monoclinic SnGe2SiO8 [P2/m], +0.5% biaxial strain in the (001) plane | HSE06@PBE | calculated band gap 3.52 eV
tetragonal Al2Pt [I4/mcm] | DFT (PBE) | density 8.382 g cm⁻³ | mean NN distance 2.646 Å | unit cell dimension a 6.077 Å | cell length c 5.343 Å | mean Al-site bond distance (CN = 15) 3.043 Å; vs measured: Al2Pt (Fm-3m): density 7.963 g/cm³ (X-ray)
orthorhombic TiSnSr2O6 [Pmm2] | SevenNet-0 (machine-learned potential) | ΔHf -2.70 eV per atom
tetragonal AlTlF4 [I4/mcm], -0.75% biaxial strain in the (110) plane | HSE06@PBE | calculated band gap 5.26 eV
monoclinic Co2LiS2O2 [Cm], +2.4% biaxial strain in the (001) plane, other dimensions held | PET-OMat-S (machine-learned potential) | strain energy 8.451 meV per atom | average of the two in-plane principal stresses (tension taken as positive) 4.170 GPa
TiO2-II [Pbcn] | GFN1-xTB (tight binding) | volume per atom 9.2 Å^3/atom; vs measured: TiO2 (P42/mnm): volume 10.38 Å³/atom (diffraction)
CoIr [R-3m], on the lattice of CoFe | DFT (PBEsol) | Drude plasma frequency for light polarized along c 8.324 eV | directionally averaged resistivity–mean free path product 3.838 10⁻¹⁶ Ω m² | ρλ perpendicular to the c-axis 3.749 10⁻¹⁶ Ω m² | product of resistivity and electron mean free path along the c direction 4.031 10⁻¹⁶ Ω m²
cubic Ru2Gd [Fd-3m], -2.4% biaxial strain in the (001) plane | WC | magnetic moment 2.24 μB per atom; vs measured: unstrained Ru2Gd (MgZn2 type, P63/mmc): saturation moment per atom 2.1 μB (0 K)
pilsenite (Bi4Te3) [R-3m] | DFT-LDA (remark: doubtful: it includes the strain energy of another functional's geometry) | ΔHf -0.15 eV per atom
α-cristobalite SiO2 [P41212] | PET-OMAD-S (machine-learned potential) (remark: without LO-TO splitting) | maximum zone-center phonon frequency (no LO-TO splitting) 1165 cm⁻¹; vs measured: highest zone-centre phonon 1196 cm⁻¹ (powder, infrared spectroscopy)
Co2Cu3 [R-3m], +3% biaxial strain in the (0001) plane, other dimensions held | DFT (PBEsol) | density of states within about 0.2 eV of the Fermi energy 0.942 states/eV per atom | spin polarization P close to the Fermi level -63.83 % | largest on-site spin moment 1.594 μB | strain energy 26.15 meV per atom | average of the two in-plane principal stresses (tension taken as positive) 12.10 GPa
YHg [Pm-3m] | PET-OMat-S (machine-learned potential) | volume per atom 25.8 Å^3/atom; vs measured: volume 24.96 Å³/atom (diffraction)
monoclinic Ni2Pt3Co [P2/m] | r2SCAN meta-GGA | density of states within about 0.4 eV of the Fermi energy 0.951 states/eV per atom | spin polarization P close to the Fermi level -59.08 % | largest on-site spin moment 2.134 μB
α-Sn [Fd-3m] | GFN1-xTB (tight binding) (remark: without LO-TO splitting) | maximum zone-center phonon frequency (no LO-TO splitting) 215 cm⁻¹; vs measured: Sn (diamond cubic (alpha-Sn), Fd-3m): highest zone-centre phonon 198 cm⁻¹ (film, 300 K, Raman spectroscopy)
orthorhombic HfTiSi4 [F222] | r2SCAN meta-GGA | density of states within about 0.2 eV of the Fermi energy 0.322 states/eV per atom
AlB3As4 [Pmm2], at 1.5 GPa | GFN1-xTB (tight binding) | frequency of the lowest Γ-point optical mode (negative values denote imaginary frequencies) -309.0 cm⁻¹
Zn3S2Te [I-4m2] | PET-OMAD-S (machine-learned potential) | GH 28.47 GPa | aggregate Young's modulus Y (VRH) 74.49 GPa | elastic stiffness coefficient c11 116.9 GPa | elastic stiffness coefficient c12 28.25 GPa | elastic stiffness coefficient c13 52.13 GPa | elastic stiffness coefficient c33 84.28 GPa
cubic CoSi [F-43m] | SevenNet-0 (machine-learned potential) | volume per atom 17.2 Å^3/atom
Pt3Hg3Mg2 [Pm] | DFT (PBE) | density 13.24 g cm⁻³ | mean NN distance 2.763 Å | unit cell dimension a 4.985 Å | b lattice parameter 4.546 Å | cell length c 6.848 Å | angle between the a and c axes of the conventional cell 93.15 °
wurtzite AlN [P63mc] | DFT-LDA | directionally averaged hole effective mass (harmonic mean) 0.702 m_e
tetragonal Mo4N3 [I4/mmm] | PW91 | density of states within about 0.2 eV of the Fermi energy 0.889 states/eV per atom
orthorhombic PbNi2V2 [Pmc21] | DFT (PBE) | unit cell dimension a 3.143 Å | b lattice parameter 6.862 Å | cell length c 6.860 Å
rhombohedral Al2Cu2Pt [R3m] | DFT (PBE) (remark: doubtful) | Drude plasma frequency for light polarized along c 5.142 eV
cubic OsHgSr2O6 [Fm-3m] | DFT (PBE) | density of states within about 0.2 eV of the Fermi energy 0.445 states/eV per atom | spin polarization P close to the Fermi level 99.68 % | largest on-site spin moment 1.271 μB